First-principles data

potassium hexabromoselenate (K2SeBr6) in Fm-3m, cubic, ε_[111] = -2%, uniaxial by DFT (PBE) => atomic volume 33.5 Å³ per atom [lab value: unstrained K2SeBr6 (Fm-3m): volume = 30.91 Å³/atom (diffraction)]
aluminum tantalate (AlTaO4) in I-4m2, tetragonal, (001)-plane biaxial strain: -3% by PET-MAD-S 1.6 (machine-learned potential) => atomic volume 11.1 Å³ per atom [lab value: unstrained AlTaO4 (C2/m): volume = 11.73 Å³/atom (diffraction)]